Computed values

formula	symmetry	lab value	functional	rigidity modulus [GPa]	modulus of elasticity [GPa]
monoclinic Ni$_4$GaGe$_3$	Cm	-	r²SCAN	70	182
tetragonal Rb$_2$K$_2$OI$_2$	I4/mmm	-	r²SCAN+rVV10	7	19
cubic Sc$_6$Mg$_2$N	Fm$\bar{3}$m	-	r²SCAN	47	114
rhombohedral Y$_3$ScO$_6$	R$\bar{3}$	-	r²SCAN	68	179
tetragonal TiAg$_2$	P4/nmm	-	r²SCAN	30	83
AgCdGaTe3	Cc	-	r²SCAN+rVV10	16	42
rhombohedral Bi$_6$IrO$_{12}$	R$\bar{3}$	-	r²SCAN	26	71
orthorhombic ScPtGa	Pnma	-	r²SCAN	39	106
cubic Ti$_3$SbH	Pm$\bar{3}$m	-	GGA-PBEsol	58	152
tetragonal Tb$_5$SnTe$_4$	I4/m	-	GGA-PBEsol	32	83
Mg2Al2Po5	P-3m1	-	r²SCAN+rVV10	15	39
orthorhombic Ba$_5$In$_4$Te$_4$S$_7$	Imm2	-	r²SCAN	16	42
tetragonal FeGaAl	P4/nmm	-	r²SCAN	96	229
Y2CuAg	P4/mmm	-	r²SCAN	32	84
tetragonal InMo$_4$O$_6$	P4/mbm	-	r²SCAN	72	189
trigonal CdMnTeO$_6$	P312	-	r²SCAN+U	59	155
anti-rutile Ti$_2$N	-	-	r²SCAN	123	310
Be35PdSe36	Cm	-	r²SCAN	39	95
BaMn2Ru4O11	P63mc	-	r²SCAN	72	188
Co2ZnGe	Fm-3m	-	r²SCAN	85	221
orthorhombic Sc$_2$Rh$_5$Te	Pbam	-	r²SCAN	84	220
monoclinic Na$_5$GaGe$_2$	P2$_1$/m	-	r²SCAN	12	31
β-Mg$_2$V$_2$O$_7$	-	-	r²SCAN	44	113
cubic ZrOsBe$_4$	F$\bar{4}$3m	-	r²SCAN	114	284
monoclinic SrPd$_2$Bi$_2$	P2$_1$/m	-	r²SCAN+rVV10	17	47
TlNbTeO6	Ima2	-	r²SCAN	74	181
orthorhombic Fe$_5$Ga$_3$Sn$_2$	Cmcm	-	r²SCAN	55	140
CaFe2O4-type SrY$_2$O$_4$	-	shear modulus = 64 GPa (polycrystal, 99% dense, ultrasonic pulse-echo), Young's modulus = 162 GPa (polycrystal, 99% dense, ultrasonic pulse-echo)	r²SCAN	69	173
triclinic Fe$_2$Al$_{13}$	P$\bar{1}$	-	r²SCAN	57	144
CuNb8Mo3O30(O2)	P1	-	r²SCAN	41	110
HfCoAl2	Cmcm	-	r²SCAN	83	210
W7Mo	Im-3m	-	GGA-PBEsol	153	396